AlIn3Cu4O8 in P2/m, No. 10; WC; calculated smallest direct gap 0.555 eV
Ge5Sn3 in P3m1, No. 156; PBE0 (remark: doubtful: the step to a band edge, which was taken from another method's bands, may not hold here); calculated smallest direct gap 0.289 eV
hexagonal La2O3 in P-3m1, +0.8% biaxial strain in the (0001) plane; r2SCAN; calculated smallest direct gap 4.364 eV; vs experiment: La2O3 (C-form, Ia-3): optical gap 5.6 eV (film, onset of strong absorption, UV absorption edge)
ZnHgI4, 2D form; LDA; calculated smallest direct gap 1.879 eV
Lu2F3Cl3 in P-6m2, No. 187; HSE06; calculated smallest direct gap 5.990 eV
WSSe in P-6m2, No. 187; r2SCAN; calculated smallest direct gap 1.084 eV; vs experiment: WSSe (alloy, P63/mmc): optical gap 1.77 eV (1 layer, micro-photoluminescence peak)
Ge2SeTe, 2D form; GLLB-SC; calculated smallest direct gap 1.176 eV
Al4PSb3 in P-4m2, No. 115, +1.5% shear deformation between [001] and [110]; GW (G0W0 from PBE); calculated smallest direct gap 1.351 eV
Cu5Cl3Br2 in Immm, No. 71; GFN1-xTB (tight binding); calculated smallest direct gap 1.303 eV
stannous oxide in Pmn2_1, No. 31, uniaxially strained by +0.5% along [001]; LDA; calculated smallest direct gap 1.860 eV; vs experiment: unstrained SnO (P4/nmm): smallest direct gap 2.27 eV
SnZrSr2O6 in Fm-3m, No. 225; PBEsol; calculated smallest direct gap 4.212 eV
AlGaN2 in P4/mmm, No. 123, constrained to the ScAlN2 lattice; PBEsol0; calculated smallest direct gap 3.139 eV
K4I3Cl in Pm-3m; LAK; calculated smallest direct gap 4.477 eV
zirconium(IV) chloride in P2/c, No. 13; PBEsol; calculated smallest direct gap 3.529 eV
In4Se3S in P-6m2, No. 187; HSE06@PBE; calculated smallest direct gap 0.923 eV
Al2InBN4 in Pm, No. 6; HSE06; calculated smallest direct gap 3.413 eV